Calculated properties

* alpha-cristobalite silica (space group P4_12_12, no. 92), +0.5% biaxial strain in the (001) plane: DFT-PBEsol volume 15.1 Å³/atom [experiment: unstrained SiO2 (P41212): volume = 14.36 Å³/atom (301 K, diffraction)]
* orthorhombic NbSi2 (niobium disilicide) (space group Cmcm, no. 63): hybrid DFT (HSE06) volume 14.8 Å³/atom [experiment: NbSi2 (P6222): volume = 14.60 Å³/atom (diffraction)]
* rhombohedral BaPbF6 (barium hexafluoroplumbate) (space group R-3m, no. 166): PET-MAD-S 1.6 (machine-learned potential) volume 15.9 Å³/atom [experiment: volume = 15.08 Å³/atom (diffraction)]
* tetragonal W5Mo (space group P4/mmm, no. 123): r2SCAN+SOC volume 15.9 Å³/atom
* Ba2ZnO2Br2 (space group C2/m): r2SCAN+D3(BJ)-ATM volume 24.6 Å³/atom
* rhombohedral In2Ga3As2Sb3 (space group R3m, no. 160): PET-OMAD-S (machine-learned potential) volume 28.5 Å³/atom
* tetragonal NiBiIn4 (space group P4/mmm, no. 123): DFT-PBEsol volume 24.8 Å³/atom
* Ca3Ag2Ga (space group P4/mmm): MACE-MPA-0 (machine-learned potential) volume 25.5 Å³/atom
* monoclinic InGaV2O8 (space group C2/m, no. 12): DFT (r2SCAN) volume 12.5 Å³/atom
* InAl2P2Sb (space group I-4m2): DFT (r2SCAN) volume 25.0 Å³/atom
* orthorhombic Ru3Ir (space group Pmm2, no. 25): r2SCAN+rVV10 volume 13.5 Å³/atom
* hexagonal MgZnO2 (space group P-6m2, no. 187): DFT-PBEsol volume 11.2 Å³/atom
* orthorhombic TiPtAu2 (space group Cmcm, no. 63): DFT (r2SCAN) volume 16.3 Å³/atom
* trigonal PtTiNb2S8 (space group P3m1, no. 156), +2.4% biaxial strain in the (0001) plane: GFN1-xTB (tight binding) (remark: doubtful: it relaxed to a cell whose proportions differ from the given one's by over 8%) volume 16.7 Å³/atom
* monoclinic MoZr2N (space group C2/m, no. 12): r2SCAN+D3(BJ)-ATM volume 16.6 Å³/atom
* vulcanite CuTe (space group Pmmn), +4.5% biaxial strain in the (001) plane: rVV10 volume 24.3 Å³/atom [experiment: unstrained CuTe (Pmmn): volume = 22.45 Å³/atom (diffraction)]
* LaIn2O4I (space group P4/mmm): B3LYP+SOC volume 19.3 Å³/atom
* hexagonal Ti2NbCu6 (space group P6/mmm, no. 191): PET-MAD-S 1.6 (machine-learned potential) volume 13.2 Å³/atom
* cubic ScTiCo4 (space group F-43m, no. 216): SevenNet-0 (machine-learned potential) volume 12.8 Å³/atom
* tetragonal NiGaGe (space group P4/nmm, no. 129): hybrid DFT (HSE06) volume 14.5 Å³/atom
* rhombohedral Co4Sb4TeSe3 (space group R3, no. 146): PET-OMat-S (machine-learned potential) volume 18.9 Å³/atom
* orthorhombic Ta3Rh5 (space group Cmmm, no. 65), -0.8% biaxial strain in the (001) plane: DFT (r2SCAN) volume 15.1 Å³/atom
* CuAg2VTe4 (space group P-42m): PET-OMAD-S (machine-learned potential) volume 29.1 Å³/atom
* cubic perovskite strontium metasilicate, at 5 GPa: rigid-ion Morse (force field) volume 10.2 Å³/atom [experiment: SrSiO3 (C2/c) at ambient pressure: volume = 14.92 Å³/atom (293 K, diffraction)]
* hexagonal Ta2SiC (space group P6_3/mmc, no. 194): hybrid DFT (HSE06) volume 13.6 Å³/atom
* orthorhombic YMoN3 (space group Cmcm, no. 63): mBEEF volume 13.6 Å³/atom
* orthorhombic La2Cu3Ge (space group Pmm2, no. 25): PET-MAD-S 1.6 (machine-learned potential) volume 21.5 Å³/atom
* orthorhombic AlB2As2Sb (space group Imm2, no. 44): PET-OMAD-S (machine-learned potential) volume 17.6 Å³/atom
* cubic Ba2ZrGeO6 (space group Fm-3m, no. 225): PET-MAD-S 1.6 (machine-learned potential) volume 13.2 Å³/atom
* tetragonal VGeW (space group I4mm, no. 107): DFT (r2SCAN) volume 14.5 Å³/atom
* monoclinic La6Al3Ga2Ge (space group C2, no. 5): PET-MAD-S 1.6 (machine-learned potential) volume 28.1 Å³/atom
* tetragonal NbAs (niobium arsenide) (space group I4_1md, no. 109): DFT (r2SCAN) volume 17.6 Å³/atom [experiment: volume = 17.39 Å³/atom (diffraction)]